First-principles data

- PrPt (space group Pnma, no. 62): hybrid DFT (HSE06) lattice constant a 7.371 Å, lattice constant b 4.660 Å, lattice constant c 5.735 Å
- C (space group Fd-3m): PBEsol, Reuss's bound at 300 K, on the crystal relaxed again in that bulk modulus 435 GPa; vs experiment: bulk modulus 443 GPa (diamond)
- spinel FeCr2S4 (space group Fd-3m): r²SCANh formation energy -1.04 eV per atom; vs experiment: formation enthalpy -488.4 kJ/mol (powder, 298.15 K, solid-state galvanic cell EMF)
- bcc chromium: r²SCAN+D3 longitudinal speed of sound 6.45 km/s, transverse speed of sound 4.33 km/s, Debye temperature 602 K; vs experiment: longitudinal speed of sound 6850 m/s (A2 (bcc), 323 K), transverse speed of sound 3980 m/s, or 3.98 km/s (A2 (bcc), 323 K), Debye temperature 630 K (compiled low-temperature limit)
- C14 ScFe2 (space group P63/mmc): BEEF-vdW spin moment of Sc 0.55 μB, spin moment of Fe 2.11 μB
- thallium arsenic selenide (space group R3m, no. 160): vdW-DF3-opt2 bulk modulus 23 GPa
- Cs₂AgVS₄ (space group Fddd, no. 70): rev-vdW-DF2 computed band gap 1.38 eV
- RbAuI₃ (space group C2/m, no. 12), based on the r²SCAN-rVV10 crystal structure: G₀W₀@PBE computed least direct gap 1.00 eV
- strontium lithium nitridoaluminate (space group P1̄, no. 2): PBE0 lattice constant a 5.827 Å, lattice constant b 7.460 Å, lattice constant c 9.900 Å, cell angle α 83.62 degrees, cell angle β 76.82 degrees, cell angle γ 79.59 degrees
- defect chalcopyrite mercury thiogallate (space group I4̄, no. 82): BEEF-vdW formation energy -0.52 eV per atom
- B6O (space group R-3m): HSE06+D3 computed band gap 2.89 eV
- strontium hydroxide (space group Pnma, no. 62): BEEF-vdW lattice constant a 10.265 Å, lattice constant b 3.991 Å, lattice constant c 6.217 Å